Calculated properties

Ba2Sb (space group I4/mmm); PET-OMat-S (machine-learned potential); volume 44 Å³/atom
tetragonal Ba-Sr-La compound BaSr₂La (space group P4/mmm, no. 123); r2SCAN; volume 53 Å³/atom
tetragonal K₂CsAsO₄ (space group I4̄2m, no. 121), at 5 gigapascals; LDA; volume 17 Å³/atom
orthorhombic In₄P₃Sb (space group Pmm2, no. 25); PET-MAD-S 1.6 (machine-learned potential); volume 28 Å³/atom
tetragonal ZnIn₆GeN₈ (space group P4̄2m, no. 111); PBEsol; volume 14 Å³/atom
monoclinic AuNa₄HCl₂ (space group P2/m, no. 10); HSE06; volume 23 Å³/atom
tetragonal CaBaPF (space group P4/nmm, no. 129); BEEF-vdW; volume 27 Å³/atom
monoclinic Zr₃S₃SeTe₂ (space group Cm, no. 8), biaxially strained by +1.5% in the (001) plane; optPBE-vdW; volume 28 Å³/atom
hexagonal Cr-Al compound CrAl₂ (space group P6/mmm, no. 191); SCAN; volume 13 Å³/atom
monoclinic sodium lithium tin oxide (Na₂Li₂SnO₄) (space group C2/m, no. 12); SevenNet-l3i5+D3(BJ) (machine-learned potential); volume 12 Å³/atom
trigonal strontium magnesium zinc silicide (SrMgZn₂Si₂) (space group P3̄m1, no. 164); PBEsol; volume 19 Å³/atom
tetragonal magnesium cadmium zinc telluride (Mg₆CdZnTe₈) (space group P4/mmm, no. 123); r2SCAN; volume 26 Å³/atom
tetragonal Mn-Al compound MnAl (space group P4/mmm, no. 123), at 15 gigapascals; BEEF-vdW; volume 12 Å³/atom
monoclinic Bi₂As₃P₃S₁₂ (space group Pm, no. 6); PET-MAD-S 1.6+D3(BJ) (machine-learned potential); volume 22 Å³/atom
hexagonal lithium barium bismuth arsenide (Li₂Ba₂BiAs) (space group P6̄m2, no. 187); PBEsol; volume 29 Å³/atom
Ba3MoO6 (space group C2/m), -0.75% biaxial strain in the (001) plane; HSE06; volume 17 Å³/atom
gray As (space group R3̄m, no. 166); LDA; volume 20 Å³/atom [observed: volume = 21.53 Å³/atom (diffraction)]
AlBN2 (space group P3m1); PBEsol+D3; volume 8 Å³/atom
orthorhombic hafnium tantalum nickel silicide (HfTaNi₄Si₄) (space group Cmmm, no. 65), at 5 gigapascals; PBEsol; volume 13 Å³/atom
Ba2In6BiSb (space group Amm2); r2SCAN; volume 33 Å³/atom
orthorhombic Zr-Ru-Ni-Zn compound ZrRuNiZn (space group Pmmm, no. 47); PET-OMat-S (machine-learned potential); volume 15 Å³/atom
orthorhombic Y₂LaC₃O₉F₃ (space group Amm2, no. 38); r2SCAN; volume 11 Å³/atom
ZrNi4Ag (space group F-43m), +2.4% biaxial strain in the (001) plane; PET-OMAD-S (machine-learned potential); volume 13 Å³/atom
monoclinic Rb₂SiF₂Cl₄ (space group C2/m, no. 12); r2SCAN; volume 25 Å³/atom